Calculated properties

- Al2NP [P3m1]: DFT-HSE06 calculated energy gap 0.30 eV
- lutetium oxide Lu2O3 [R-3c]: HSE06@PBE calculated energy gap 6.24 eV; vs lab value: Lu2O3 (Ia-3): band gap = 5.5 eV (optical edge)
- wurtzite AlP [P63mc]: mBJ calculated energy gap 2.70 eV; vs lab value: AlP (zincblende, F-43m): band gap = 2.45 eV (298 K, indirect)
- lithium cobalt fluoride LiCoF4 [P21/c], (010) surface, 9.6 Å thick layer: DFT-HSE06 (remark: not the ground state) calculated energy gap 3.66 eV